Calculated properties

| Formula | Space group | System | experiment | Theory | Calculated electronic band gap [eV] |
|---|---|---|---|---|---|
| Pb2TiSnO6 | P4/mmm | - | - | PBE | 1.8 |
| cubic SrTiO3 | Pm-3m | -4.5% uniaxial strain along [111] | unstrained SrTiO3 (Pm-3m): band gap = 3.2 eV (298 K) | GW (G0W0@PBE) | 3.2 |
| CdMn2ZnTe4 | Pm | - | - | PBE | 0.2 |
| Ta3Mo3C2N | P3 | - | - | PBEsol | 0.0 |
| Sn4Se3S | Pm-3m | +3.6% biaxial strain parallel to (111), zero out-of-plane strain | unstrained Sn4Se3S (alloy, Pnma): band gap = 0.99 eV (77 K) | HSE06 | 0.0 |
| Hf4RuN5 | I4/mmm | - | - | LAK | 0.0 |
| Mo5Ge3 | I4/mcm | - | band gap = 0 eV (metallic, no gap) | PW91 | 0.0 |
| Sc3AlN4 | P4/mmm | uniaxial [110] strain of -1.2% | - | HSEsol | 1.0 |
| MnFeCo3Ni3 | P4mm | ε = +2% along [110], all other strain components zero | - | PBEsol | 0.0 |
| silicon ditelluride | I-42d | - | - | PBEsol | 0.7 |
| AlInO3 | R-3c | - | - | HSE06 | 3.8 |
| cadmium telluride | Fm-3m | keeping the MnTe lattice | unstrained CdTe (phase not stated): band gap = 1.55 eV (77 K, Γ6-Γ8 separation) | LDA | 0.0 |
| zinc-blende ZnS | - | uniaxial [111] strain of +1% | unstrained ZnS (zincblende, F-43m): band gap = 3.8 eV (direct) | GW (G0W0@PBEsol) | 3.3 |
| AlGaSbAs | Cm | - | - | PBE0 | 1.3 |
| SnSi4C5 | P3m1 | uniaxial [0001] strain of -2% | - | PBEsol | 1.0 |
| TaWMo | Amm2 | - | - | PBEsol | 0.0 |
| K2TaNbO6 | P4/mmm | - | KTa0.5Nb0.5O3 (alloy): band gap = 3.6 eV | HSE06@PBE | 3.5 |
| Ge3Si3N8 | Cc | +2% biaxial strain parallel to (100) | - | PBE+D3 | 2.9 |
| YGa5N6 | P-3m1 | - | - | LDA | 0.4 |
| wurtzite magnesium telluride | - | under 2 GPa | MgTe (β, wurtzite, P63mc) at ambient pressure: band gap = 3.49 eV (direct) | rSCAN | 3.3 |
| SnTiReTe6 | Cm | - | - | r2SCAN | 0.0 |
| 4H-silicon carbide | - | - | band gap = 3.28 eV (4H) | HSE06@PBE | 3.2 |
| ScAl3O6 | R3 | - | - | PBE | 5.2 |
| Ge3Si | P-6m2 | uniaxial [0001] strain of +2% | - | r2SCAN+rVV10 | 0.3 |